| formula | symmetry | case | theory | result | experiment |
|---|---|---|---|---|---|
| tetragonal Rh₂CoSn(100) surface | I4/mmm, no. 139 | film 4.0 angstroms in thickness | MS1 | magnetization M 0.7 Bohr magnetons per atom | - |
| tetragonal AgPbSeF(100) surface | P4/nmm, no. 129 | film 4.1 angstroms in thickness | GGA-PBEsol | electron affinity 3.3 eV | - |
| tetragonal BaCaPt | P4/nmm, no. 129 | - | r2SCAN+SOC | cell volume per atom 31 Å3/atom | - |
| monoclinic FeCoAs₄ | P2/m, no. 10 | neutral Co monovacancy (V_Co), calculated in a cell of 24 atoms | GGA-PBEsol | average DOS within approximately ±0.4 eV of the Fermi level 0.398 states/eV per atom; spin polarisation in the vicinity of the Fermi level 6.10 %; net μ_spin per cell 1.308 μB; largest on-site spin moment 0.647 μB | - |
| monoclinic Cd₅PbS₆ | C2/m, no. 12 | - | HSE | bulk modulus K 74 GPa | - |
| orthorhombic VB | Pnma, no. 62 | - | HSE | cell volume per atom 9 Å3/atom | VB (Cmcm): volume 9.43 Å³/atom (diffraction) |
| BeZn2SeTe2 | P3m1 | (11-20) surface, 6.1 Å film | HISS | IP 6.3 eV | - |
| Mo3Co3Al2 | R32 | (10-10) surface, 6.0 Å film | EAM (force field) | surface energy σ 1.7 J/m2 | - |